Calculations on MnSTe [Pca21] with PBEsol yield a density of states within about 0.4 eV of the Fermi level of 0.833 states/eV per atom, a spin polarisation near the Fermi level of -77.93 % and a largest spin moment on one atom of 1.133 μB.

With LDA, we obtain for CoPtGeSi [Pm, No. 6] a density of states within about 0.4 eV of the Fermi level of 0.333 states/eV per atom.

With PBE, we obtain for the ordered Mg0.25Zn0.75O (11-20) surface [P3m1, No. 156] (6.6 Å thick film) a mean distance to the nearest neighbour of 1.922 Å, a distance between the film's outermost nuclei of 4.978 Å and a shortest distance between two atoms of 1.871 Å.

Calculations on the wurtzite AlP (11-20) surface [P6_3mc, No. 186] (5.8 Å thick film) with HSE06 yield an ionization potential of 6.3 eV.

Calculations on TiZrCN [P4/mmm, No. 123] with r²SCAN+rVV10 yield a density of states within about 0.4 eV of the Fermi level of 0.318 states/eV per atom.

With r2SCAN, we obtain for a neutral missing N atom (site 9 of 16) in Si2GeN4 [P1, No. 1] (supercell of 28 atoms) a mean outward shift of the defect site's first shell of neighbours of -0.088 Å and a largest shift of a host atom of 0.185 Å.

Calculations on a (001) film of TaB (approximately 8 Å thick, with Mo on the outermost Ta sites) with PBEsol yield a work function of 4.1 eV.

With SevenNet-l3i5 (machine-learned potential), we obtain for AlGa2PAs2 [Imm2, No. 44] an energy of formation of -0.4 eV per atom.

Calculations on the PtPdGe2 (010) surface [P2_1/m, No. 11] (5.5 Å thick film) with LDA yield a density of states within about 0.2 eV of the Fermi level of 0.465 states/eV per atom.

Calculations on LaB4C2 [Amm2, No. 38] with vdW-DF-C09 (remark: doubtful) yield a density of states within about 0.4 eV of the Fermi level of 0.206 states/eV per atom.

With MEAM (force field), we obtain for Ti3Co [Pm-3m, No. 221] (remark: doubtful: the cell is unstable against strain in DFT) a shear modulus (Hill average) of 61.28 GPa, a Young's modulus (Hill average) of 159.4 GPa, a Poisson's ratio (Hill average) of 0.300, a longitudinal speed of sound in a polycrystal of 6.165 km/s, a transverse speed of sound in a polycrystal of 3.293 km/s and an elastic Debye temperature of 445.3 K.

Calculations on ordered CdTe0.125S0.375Se0.5 [R3m, No. 160] with PET-OMat-S (machine-learned potential) yield a bulk modulus of 45 GPa.

Calculations on HfSnSe4 [C2/m, No. 12] with HSE06@PBE yield a calculated band gap of 1.0 eV.

Calculations on the face-centered cubic Mg (311) surface (5.4 Å thick film) with r2SCAN yield a mean distance to the nearest neighbour of 3.036 Å, a distance between the film's outermost nuclei of 3.650 Å and a shortest distance between two atoms of 3.036 Å.

With PBE, we obtain for BaPbTiSnO6 [F-43m, No. 216] a density of 7.467 g/cm³, a mean distance to the nearest neighbour of 2.176 Å, a lattice constant a of 8.143 Å, a mean distance from Ba to its 12 nearest neighbours of 2.880 Å and a mean distance from Pb to its 12 nearest neighbours of 2.880 Å.

With PBEsol, we obtain for the MgSiN2 (11-20) surface [P3m1, No. 156] (7.7 Å thick film) a calculated band gap of 1.7 eV. When bulk MgSiN2 (wurtzite-type superstructure, orthorhombic, Pna21) is measured, the band gap is 5.6 eV (powder, X-ray absorption and emission spectroscopy).

Calculations on a neutral Te vacancy (site 1 of 3) in Bi4Se3Te3 [Cm] (30-atom cell, from the pure elements) with PET-OMat-S+D3(BJ) (machine-learned potential) yield a defect formation energy of 1.7 eV.

With LDA, we obtain for a sheet of ordered Sb2Se1.5Te1.5 [Cm, No. 8] (2 layers thick) (remark: doubtful) an electron affinity of 5.0 eV.

Calculations on the (11-20) surface of AlGa2As3 [P3m1] (10.0 Å film) with r2SCAN yield a mean distance to the nearest neighbour of 2.437 Å, a distance between the film's outermost nuclei of 8.480 Å and a shortest distance between two atoms of 2.416 Å.

With PBE, we obtain for RuRh3 [Pm-3m, No. 221] a bulk modulus of 274 GPa.

With HSE06@PBE, we obtain for a sheet of 1T-HfSe2 [P-3m1] (3 layers) a calculated band gap of 1.2 eV. In experiments on HfSe2 (P-3m1), the band gap is 1.13 eV (n-type).

Calculations on a sheet of InGaSSe [R3m] (3 layers) with PBE0@PBE yield a calculated smallest direct gap of 2.194 eV.

With PBE, we obtain for PtAs2 [Pa-3, No. 205] a longitudinal speed of sound in a polycrystal of 4.894 km/s, a transverse speed of sound in a polycrystal of 2.843 km/s and an elastic Debye temperature of 354.1 K. Experiment gives it a Debye temperature of 325 K (approximate).

Calculations on Sr2CaGa3Ge3H3 [R3, No. 146] with PBEsol (remark: doubtful) yield a static permittivity of 23.

With PBEsol, we obtain for a neutral Fe-on-Sb antisite in FeSb2 [I4/mcm] (24-atom cell) a mean outward shift of the defect site's first shell of neighbours of -0.065 Å and a largest shift of a host atom of 0.225 Å.

With PBE, we obtain for ordered HfSn0.5Si0.5O4 [P-1, No. 2] a density of 8.271 g/cm³, a mean distance to the nearest neighbour of 1.909 Å, a lattice constant a of 5.007 Å, a lattice constant b of 5.020 Å, a lattice constant c of 5.069 Å and a mean distance from Sn to its 6 nearest neighbours of 2.093 Å.

With PBE, we obtain for the (110) surface of YScInN3 [I4mm] (7.1 Å film) a surface energy of 0.8 J/m².

Calculations on a neutral missing Al atom (site 2 of 5) in GaAl5P3As3 [P3m1, No. 156] (48-atom cell, chemical potentials of the pure elements) with SevenNet-0+D3(BJ) (machine-learned potential) yield a defect formation energy of 3.1 eV.

With r2SCAN, we obtain for a N atom occupying an O lattice site (site 3 of 3) in ordered Ge0.75Si0.25O2 [Cmmm, No. 65] (1 in every 16 substituted) a net spin moment of the cell of 1 μB.

Calculations on a Bi atom occupying a Se lattice site (next to 3 Sn) in NbSn2S4Se2 [P3m1, No. 156] (1 in every 8 substituted) with PBE+D3(BJ) yield a density of states within about 0.4 eV of the Fermi level of 0.345 states/eV per atom.

With MS2, we obtain for a sheet of Ge4H (fluorine replacing the outermost hydrogen) an ionization potential of 7.1 eV.

Calculations on the neutral Nb self-interstitial in YScNb2O8 [P2, No. 3] (supercell of 24 atoms) with HSE06 yield a calculated widest gap near the Fermi level of 2.482 eV, a calculated gap between filled and empty levels of 1.132 eV, a net spin moment of the cell of 1 μB and a largest spin moment on one atom of 0.304 μB.